{"formula": "monoclinic LaMg9Ag3", "sg": "C2/m", "xc": "r2SCAN", "shear modulus μ [GPa]": 25.8, "Young's modulus of elasticity [GPa]": 66.3, "Poisson's coefficient ν": 0.28, "volumetric mass density [g/cc]": 3.99, "hydrostatic bulk modulus [GPa]": 50.8, "universal anisotropy": 1.0}
{"formula": "monoclinic Y5HfN6", "sg": "C2/m", "xc": "r2SCAN", "shear modulus μ [GPa]": 140, "Young's modulus of elasticity [GPa]": 335, "Poisson's coefficient ν": 0.20, "volumetric mass density [g/cc]": 6.99, "hydrostatic bulk modulus [GPa]": 186, "universal anisotropy": 0.00}
{"formula": "MnNi4Ga", "sg": "C2/m", "xc": "r2SCAN", "shear modulus μ [GPa]": 73.6, "Young's modulus of elasticity [GPa]": 195, "Poisson's coefficient ν": 0.32, "volumetric mass density [g/cc]": 8.75, "hydrostatic bulk modulus [GPa]": 183, "universal anisotropy": 1.8}
{"formula": "orthorhombic Nb5Ga", "sg": "Cmmm", "xc": "r2SCAN", "shear modulus μ [GPa]": 54.1, "Young's modulus of elasticity [GPa]": 147, "Poisson's coefficient ν": 0.36, "volumetric mass density [g/cc]": 8.46, "hydrostatic bulk modulus [GPa]": 171, "universal anisotropy": 0.28}
{"formula": "cubic Mg3HgTe4", "sg": "P-43m", "xc": "r2SCAN+rVV10", "shear modulus μ [GPa]": 13.0, "Young's modulus of elasticity [GPa]": 35.2, "Poisson's coefficient ν": 0.35, "volumetric mass density [g/cc]": 4.83, "hydrostatic bulk modulus [GPa]": 39.5, "universal anisotropy": 1.0}
{"formula": "tetragonal Pd9Bi2Sb", "sg": "P4/mmm", "xc": "r2SCAN", "shear modulus μ [GPa]": 27.0, "Young's modulus of elasticity [GPa]": 76.2, "Poisson's coefficient ν": 0.41, "volumetric mass density [g/cc]": 12.2, "hydrostatic bulk modulus [GPa]": 144, "universal anisotropy": 0.08}
{"formula": "trigonal PbCd2Cl6", "sg": "P-31m", "xc": "r2SCAN+rVV10", "shear modulus μ [GPa]": 11.8, "Young's modulus of elasticity [GPa]": 32.3, "Poisson's coefficient ν": 0.37, "volumetric mass density [g/cc]": 4.42, "hydrostatic bulk modulus [GPa]": 39.3, "universal anisotropy": 1.3}
{"formula": "tetragonal La4Ni3O8", "sg": "I4/mmm", "xc": "r2SCAN+U", "shear modulus μ [GPa]": 60.4, "Young's modulus of elasticity [GPa]": 159, "Poisson's coefficient ν": 0.31, "volumetric mass density [g/cc]": 6.87, "hydrostatic bulk modulus [GPa]": 140, "universal anisotropy": 1.6, "experiment": "bulk modulus 134 GPa (synchrotron powder XRD in a diamond anvil cell)"}